Computed values

Formula	Symmetry	System	experiment	Theory	Remark	Result
ZrCrN2	P4/mmm	-	-	PET-OMat-S (machine-learned potential)	-	softest optical mode frequency at q = 0 (negative if unstable) 130.4 cm^-1
cubic SrVO3	-	-1.5% (110) biaxial strain, out-of-plane dimension fixed	-	LDA	-	electronic density of states near the Fermi level (within about 0.2 eV) 0.321 states/eV per atom
As1 Bi1 Rb6	P4/mmm	at a pressure of 3 GPa	-	PET-OMat-S (machine-learned potential)	-	average volume per atom 36.3 Å3/atom
ZnSn3	P63/mmc	-	-	MS2	-	E_form 0.09 eV/atom
Ca1 Hf1 O6 Pb1 Zr1	I-4	-	-	r²SCAN	-	hole effective mass (harmonic mean over directions) 1.216 m0
Mg4 Sb1 Zn1	R-3m	-	-	GGA-PBEsol	-	average volume per atom 23.7 Å3/atom
PtPdSe2S2	P21	-	-	r²SCAN	doubtful: the gap is so narrow that the bands may be inverted	hole effective mass (harmonic mean over directions) 0.617 m0
ordered GeS0.5Se0.5	-	2D sheet, +1% equibiaxial in-plane strain	-	HSE06@PBE	-	calculated electronic band gap 1.61 eV
C	-	2D sheet	-	GGA-PBE	-	average in-plane Young's modulus Y2D 344.0 N/m
tetragonal MgF2	-	at a pressure of 10 GPa	MgF2 (P42/mnm) at ambient pressure: band gap = 12.4 eV (reflectance)	GW (G₀W₀@PBE)	-	calculated electronic band gap 12.07 eV
Ge1 Se1	-	2D sheet	-	WC	doubtful	EA 3.85 eV
HfTi3N4	R-3m	+2% uniaxial strain along [0001], other dimensions held	-	r²SCAN	-	average nearest-neighbour interatomic distance 2.164 Å; distance from titanium to the closest atom in its first coordination shell 2.148 Å; first-shell Ti bond distance (max.) 2.176 Å
In1 O6 Sc2 Y1	R3	(0001) biaxial strain, ε = +1%	-	r²SCAN	-	calculated smallest direct gap 4.131 eV
ordered Zn0.4Cd0.4Hg0.2Se	P3m1	-	-	PET-MAD-S 1.6 (machine-learned potential)	-	softest optical mode frequency at q = 0 (negative if unstable) 14.09 cm^-1
Al1 Cl2 Cr1 O2	Pmm2	under uniaxial strain of +3% in the [010] direction, other dimensions fixed	-	SCAN	-	maximum local spin moment 2.735 μ_B
ordered Na0.25Li0.75H	Pmmm	-	-	r²SCAN	-	lattice parameter a 2.968 Å; mass density 1.049 g/cm³; average nearest-neighbour interatomic distance 2.049 Å
ordered Ta0.5Nb0.5C	P-6m2	(0001) biaxial strain, ε = -1.6%	-	LDA	-	electronic density of states near the Fermi level (within about 0.2 eV) 0.744 states/eV per atom; average band velocity magnitude at EF 3.689 10⁵ m/s; strain energy Es 12.03 meV per atom; average in-plane stress (tensile positive) -10.92 GPa
S1 Se1 Ti1	-	2D sheet	-	rSCAN	-	electronic density of states near the Fermi level (within about 0.2 eV) 0.204 states/eV per atom
TiO2-II	Pbcn	(010) biaxial strain, ε = +2.4%	-	PET-OMat-S (machine-learned potential)	-	strain energy Es 13.65 meV per atom; average in-plane stress (tensile positive) 8.598 GPa
ScY2AlN4	Cmmm	-	-	PET-OMAD-S (machine-learned potential)	-	average volume per atom 12.4 Å3/atom
Ge1 Ti1 W1	P-62m	at a pressure of 12 GPa	-	LDA (VWN)	-	calculated electronic band gap 0.00 eV
ordered In0.5Ga0.5AlO3	R3	at a pressure of 2 GPa	-	mBJ	-	calculated electronic band gap 4.90 eV
C2 Fe4 P1 V1	I4/mcm	-	-	GGA-PBE	-	calculated k-mesh bandgap (can be wider than the actual bandgap, values under 0.1 eV given as 0) 0.00 eV
Mg1 Mo1 O4	Cmcm	-	-	GGA-PBEsol	-	transverse acoustic velocity vT in polycrystalline form 3.241 km/s; Debye temperature from elastic wave velocities 453.5 K